DFT results

r²SCAN gives a (001) film of Sr2Pd (ca. 10 Å thick, outermost strontium exchanged for calcium) a N(E) within ~0.2 eV of E_F of 0.703 states/eV per atom.
r²SCAN predicts that Au4Cu2Li3 (C2/m) has an average distance between Li and its 12 nearest neighbours of 2.757 Å.
LDA gives Ta replacing Hf (Ta_Hf) in HfTe2 (hafnium ditelluride) (P6_3mc) (1 in every 8 substituted) (remark: doubtful: it includes the strain energy of another functional's geometry) a substitutional energy of 1.5 eV.
r²SCAN gives Ti2NbPd9 (P4/mmm) a unit-cell edge length a of 3.910 Å and a c-axis length of 11.74 Å.
HSE06 predicts that the (001) surface plane of beta-bismuth ferrite (Pnma) (t_film = 5.4 Å) (remark: not the ground state) has a highest spin moment of any atom of 3.976 μB.
SOGGA gives a neutral Br vacancy in CsSrSbBr6 (P312) (27-atom cell, from the pure elements) (remark: doubtful: it includes the strain energy of another functional's geometry) a formation energy of 2.7 eV.
SG4 predicts that the (11-20) surface plane of KBiSTe (R3m) (t_film = 6.4 Å) has an EA of 3.1 eV.
r2SCAN+SOC gives NaLiZnTe2 (P3m1) (remark: doubtful: it includes the strain energy of another functional's geometry) a formation energy per atom of -0.9 eV per atom.
HSE12s predicts that the (10-10) surface plane of TiMoSi (P-62m) (t_film = 11.9 Å) (remark: doubtful: it includes the strain energy of another functional's geometry) has a surface formation energy of 2.6 J/m2.
HISS+SOC predicts that the (11-20) surface plane of CdSnO3 (cadmium metastannate) (R3c) (t_film = 5.5 Å) has an EA of 4.4 eV.
HSE06@PBE gives the (10-10) surface of ZnTe (P63mc) (3.7 Å film) an ionization energy of 6.0 eV. Measurements on ZnTe (phase not stated) find an ionisation energy of 5.76 eV (photothreshold).
MACE-MPA-0 (machine-learned potential) gives Sb2AsTeSe (C2/m) (remark: doubtful: it includes the strain energy of another functional's geometry) a formation energy per atom of -0.1 eV per atom.
HSE06 predicts that Y3CuAl5 (P-62m) has a N(E) within ~0.2 eV of E_F of 0.348 states/eV per atom.
MACE-MPA-0 (machine-learned potential) gives a neutral S vacancy (V_S) in Sc2SeS (P6_3/mmc) (32-atom cell, μ_i = μ_i(pure element)) a formation energy of 4.1 eV.
PBEsol predicts that WMoO6 (Pm) (remark: doubtful: it includes the strain energy of another functional's geometry) has a formation energy per atom of -2.0 eV per atom.
MS0 gives a (001) film of NiAu (film thickness ~14 Å) a N(E) within ~0.2 eV of E_F of 0.547 states/eV per atom, a near-E_F spin polarization of -41.87 % and a highest spin moment of any atom of 0.855 μB.
HSE06 gives the (100) surface plane of Hf2Ge (I4/mcm) (t_film = 9.8 Å) a calculated VBM–CBM gap of 0.0 eV. When bulk Hf2Ge (I4/mcm) is measured, the band gap is 0 eV (metallic, no gap).
SevenNet-0 (machine-learned potential) gives the (11-20) surface of Pt2AuZn7 (P3m1) (6.4 Å film) a surface formation energy of 0.7 J/m2.
BEEF-vdW predicts that CsGaP (Immm) has a N(E) within ~0.4 eV of E_F of 0.214 states/eV per atom.
PBEsol gives a neutral Rh-on-Ge antisite defect (Rh_Ge) in CaRh2GaGe (I4mm) (25-atom cell, μ_i = μ_i(pure element)) a formation energy of 2.3 eV.
PBEsol gives Zr5IrGa2 (I4/mmm) a mean atomic volume of 19 A^3/atom.
PBEsol predicts that Os replacing Fe (Os_Fe) (10-fold site) in Fe6B2Si (Immm) (1 in every 24 substituted) (remark: doubtful: the cells may be in different spin or electronic states, so their differences needn't come from the stated change) has a substitutional energy of 0.6 eV.
PBEsol gives the (11-20) surface plane of Nd2CN2O2 (P-3m1) (t_film = 3.8 Å) a highest spin moment of any atom of 2.818 μB.
PBEsol predicts that the (10-10) surface of Sc4AgZn2Al (R-3m) (5.5 Å film) has a surface formation energy of 1.5 J/m2.
r2SCAN+SOC predicts that the (101) surface plane of BaScAu (P4/nmm) (t_film = 12.1 Å) has an electron work function of 3.0 eV.
BEEF-vdW gives Sc4Pt2PdAg (R-3m) a N(E) within ~0.4 eV of E_F of 0.760 states/eV per atom.
PBEsol predicts that the (11-20) surface plane of LiSrP (P-6m2) (t_film = 4.2 Å) has a calculated VBM–CBM gap of 0.0 eV.
PET-OMat-S (machine-learned potential) predicts that Si replacing In (Si_In) in InAl3N2P2 (Pm) (1 in every 4 substituted) has a substitutional energy of -1.2 eV.
HSE06 gives the (110) surface plane of LaYNi2Ge4 (Amm2) (t_film = 7.4 Å) an electron work function of 3.8 eV.
PBEsol predicts that a neutral Lu vacancy (8-fold site) in Lu5Si3 (P63/mcm) (32-atom cell, Lu-rich) has a formation energy of 2.6 eV.
r²SCAN predicts that Al replacing Mg (Al_Mg) (site 2 of 2) in Ba5CaMg4 (P4/mmm) (1 in every 16 substituted) has a N(E) within ~0.4 eV of E_F of 0.997 states/eV per atom.
HSE06 gives the (10-10) surface plane of ScTi2Zn6 (P6/mmm) (t_film = 12.7 Å) (remark: doubtful: it includes the strain energy of another functional's geometry) a surface formation energy of 1.7 J/m2.